Computed values

| crystal | symmetry | case | theory | remark | result | observed |
|---|---|---|---|---|---|---|
| rock-salt zirconium(III) nitride | Fm-3m | +2.4% biaxial strain in the (001) plane | r²SCAN | - | density of states within about 0.2 eV of the Fermi energy 0.337 states/eV per atom; Fermi velocity averaged over the Fermi surface 9.963 10⁵ m/s; E(ε) − E(0) 24.94 meV per atom; avg. in-plane stress (+ = tension) 12.80 GPa | - |
| Ga4TeSe3 | P3m1 | -0.75% uniaxial strain along [1-100] | HSE06@PBE | - | calculated minimum direct band gap 1.149 eV | - |
| SbSi | P-6m2 | - | GGA-PBE | - | density of states within about 0.2 eV of the Fermi energy 0.568 states/eV per atom | - |
| Ga2NP | P3m1 | - | rev-vdW-DF2 | - | calculated Eg 0.0 eV | - |
| trinickel aluminide (Ni3Al) | P-6m2 | - | LAK | - | calculated Eg 0.0 eV | Ni3Al (phase not stated): band gap = 0 eV (metallic, no gap) |
| simple cubic arsenic | - | - | LDA | doubtful | Fermi velocity averaged over the Fermi surface 16.14 10⁵ m/s | - |
| CdZnTe2 | P-4m2 | -0.8% uniaxial strain along [001] | MS2 | - | me* 0.09 m_e | - |
| gallium mononitride (GaN) | - | -2% biaxial strain in the (0001) plane | PBE0@PBE | - | calculated Eg 4.0 eV | unstrained GaN (wurtzite, P63mc): band gap = 3.5 eV |
| manganese monoselenide (MnSe) | R-3m | +1% biaxial strain in the (11-20) plane | GGA-PBEsol | - | net magnetization 0.0 Bohr magnetons per atom | - |
| VNbS4 (vanadium niobium sulfide) | Pmma | - | r²SCAN | - | density of states within about 0.4 eV of the Fermi energy 0.535 states/eV per atom | - |
| beta-strontium carbodiimide | R-3m | - | GGA-PBEsol | - | directional harmonic mean hole mass ⟨1/mh*⟩⁻¹ 0.885 m_e | - |
| ordered ScTa0.5Nb0.5O4 | P2 | -0.75% uniaxial strain along [001] | r²SCAN | - | largest O–ligand distance in the first coordination shell 2.204 Å; average transverse strain 0.227 % | - |
| alpha-tungstic oxide | P4/nmm | - | GGA-PBEsol | - | Voigt–Reuss–Hill shear modulus 100.0 GPa; E_VRH 254.7 GPa; second-order elastic constant C11 351.4 GPa; second-order elastic constant C12 207.5 GPa; second-order elastic constant C13 100.2 GPa | - |
| Li2MnO2 | P-3m1 | +0.5% uniaxial strain along [0001] | PBE+U | - | calculated Eg 2.7 eV | - |
| anti-ThCr2Si2-type BiLa2O2 | - | - | SCAN | doubtful: it includes the strain energy of another functional's geometry | E_form -3.0 eV atom⁻¹ | - |
| Ba2PbO4 | Pbam | - | GGA-PBE | - | calculated Eg 1.3 eV | Ba2PbO4 (I4/mmm): band gap = 1.45 eV (powder, diffuse reflectance) |